Crystal, Space group, System, Method, Remark, Static dielectric constant, observed
tetragonal AgMgRbTe₂, I4̄m2, -1% uniaxial strain along [001], GGA-PBEsol, -, 11.3, -
monoclinic Ag₂SrBaS₂Se, Cm, -, GGA-PBEsol, doubtful, 13.4, -
YScO4, Cm, +2% biaxial strain in the (010) plane, r²SCAN, -, 13.4, -
monoclinic Zn₂Ca₂SeS₃, C2, -, GGA-PBEsol, -, 15.6, -
orthorhombic CdNa₂Cl₄, Cmmm, on the lattice of Na2MgCl4, r²SCAN, -, 5.2, -
trigonal Mg₂BaP₂O₈, P3̄, -, r2SCAN+D4, -, 8.1, -
M'-yttrium orthotantalate, -, -, GGA-PBEsol, -, 16.4, -
Cd2GeO4, C2/m, -, GGA-PBEsol, doubtful: two programs disagree under PBEsol, 21.3, -
tetragonal Bi₃O₄Br, P4/mmm, -, r²SCAN, -, 38.0, -
NaCaCoH6, F-43m, -, r²SCAN, -, 8.3, -
monoclinic Zn₃Sr₂BaO₆, C2, at 1.5 GPa, r²SCAN, -, 12.3, -
InVO4, I41/amd, -, GGA-PBEsol, -, 21.1, -
tetragonal K₂GeCl₆, I4/m, +1.5% shear strain between [100] and [001], GGA-PBEsol, -, 7.7, -
tetragonal Si₃GeO₈, P4̄, -, r²SCAN, -, 4.1, -
Ba4SeTe3, Cmmm, +1.6% biaxial strain in the (001) plane, r²SCAN, -, 12.8, -
pyrite-type germanium oxide, -, -, GGA-PBEsol, doubtful, 19.9, "GeO2 (P42/mnm): static permittivity 14.5 (single crystal, in the basal plane, infrared reflectance)"